{"compound": "Mg1 O3 Zn2", "space_group": "Cm, No. 8", "system": "Cm order with 50% unlike pairs", "method": "MACE-MPA-0+D3(BJ) (machine-learned potential)", "volume [Å³/atom]": 12.0}
{"compound": "B2 CoFe", "method": "EAM (force field)", "volume [Å³/atom]": 11.4, "expt.": "volume = 11.66 Å³/atom (diffraction)"}
{"compound": "Mo1 O6 W1", "space_group": "P4/nmm, No. 129", "system": "P4/nmm order with 33% unlike pairs", "method": "PET-OMAD-S (machine-learned potential)", "volume [Å³/atom]": 14.0}
{"compound": "rock salt AgBr", "system": "started as rocksalt", "method": "r2SCAN+D3(BJ)+SOC", "volume [Å³/atom]": 23.6, "expt.": "volume = 24.04 Å³/atom (diffraction)"}